When Sr3OS2 (#164) is calculated with DD-r2SCANH, the calculated band gap is 4.18 eV. When Cu3HgPd2 (#123) is calculated with BEEF-vdW, the calculated band gap is 0.00 eV. When In2Lu6O (#225) (in the Y6In2O lattice) is calculated with vdW-DF2, the calculated band gap is 0.00 eV. When scheelite WCaO4 (at a pressure of 12 GPa) is calculated with HSE06, the calculated band gap is 5.76 eV. We ran MS1 on Cs3F2Cl (#164) and found that its calculated band gap is 5.66 eV. We ran rVV10 on SnHf2S4TeSe (#8) and found that its calculated band gap is 0.00 eV. When ordered PtGe0.5Si0.5 (#31) is calculated with HSE06, the calculated band gap is 0.00 eV. We ran HSE06 on CdMg3Te4 (Pmm2) and found that its calculated band gap is 2.71 eV. Experiment gives CdMg3Te4 (alloy, F-43m) a band gap of 2.8 eV (film).